* intermetallic VIrGa [P$\bar{6}$2m, No. 189]: LDA (remark: doubtful: it includes the strain energy of another functional's geometry) energy of formation -0.49 eV per atom
* intermetallic GdCo$_{3}$Pt$_{2}$ [P6/mmm, No. 191]: HSE06 net moment 2.30 μB per atom
* lithium rhodium antimonide Li$_{2}$RhSb [F$\bar{4}$3m, No. 216]: rev-vdW-DF2 bulk modulus 79 GPa
* SC16 gallium monoarsenide: r²SCAN volume 21.1 Å³ per atom [experiment: GaAs (F-43m): volume 22.59 Å³/atom (diffraction)]
* barium lanthanum oxide BaLa$_{2}$O$_{4}$ [Fd$\bar{3}$m, No. 227]: PBEsol volume 20.1 Å³ per atom
* MgZn$_{4}$Te$_{2}$Se$_{3}$ [P1, No. 1]: r²SCAN mean distance from Te to its 4 nearest neighbours 2.663 Å
* 1T-manganese diselenide [P$\bar{3}$m1, No. 164], (0001) in-plane biaxial strain of +0.75%: optB86b-vdW density of states within about 0.2 eV of the Fermi level 0.622 states/eV per atom, mean Fermi velocity 2.776 10⁵ m/s, spin polarisation near the Fermi level -26.38 %, largest spin moment on one atom 2.816 μB, energy relative to the unstrained cell 0.412 meV/atom, mean in-plane stress, positive in tension 0.431 GPa [experiment: unstrained MnSe2 (cubic, Pa-3): ordered moment 5 μB (for Mn, 4.2 K)]
* BeCu$_{2}$SiS$_{4}$ [I$\bar{4}$2m, No. 121], under biaxial strain of +3% in the (100) plane, other dimensions fixed: r²SCAN lowest optical phonon at the zone centre (negative if imaginary) 99.26 cm⁻¹, mean electronic relative permittivity 6.504, long-wavelength refractive index (mean over directions) 2.550
* Ba$_{2}$CaB$_{2}$Se$_{4}$O$_{2}$ [P$\bar{1}$, No. 2]: PBEsol (remark: doubtful) hole mass (harmonic mean over directions) 1.728 m_e
* scandium aluminum nitride ScAl$_{2}$N$_{3}$ [I$\bar{4}$m2, No. 119], pressurized to 5 GPa: DD-r2SCANH theoretical band gap 4.15 eV
* intermetallic TaCoPtZn [I$\bar{4}$m2, No. 119]: optB86b-vdW volume 14.0 Å³ per atom
* barium calcium fluoride BaCaF$_{2}$ [R$\bar{3}$m, No. 166]: SevenNet-l3i5+D3(BJ) (machine-learned potential) volume 25.2 Å³ per atom
* H$_{2}$MgO$_{2}$ [Cm, No. 8]: r²SCAN volume 7.7 Å³ per atom [experiment: H2MgO2 (P-3m1): volume 8.20 Å³/atom (diffraction)]
* scandium aluminum nitride Sc$_{3}$AlN$_{4}$ [C2/m, No. 12]: HSE06 theoretical smallest direct gap 2.448 eV
* magnesium zinc oxide Mg$_{3}$ZnO$_{4}$ [P$\bar{6}$m2, No. 187], (0001) in-plane biaxial strain of -0.75%: DSH theoretical band gap 5.88 eV
* Mg$_{4}$SSe$_{2}$Te [P$\bar{4}$m2, No. 115]: LDA (remark: without LO-TO splitting) top optical phonon 341 cm⁻¹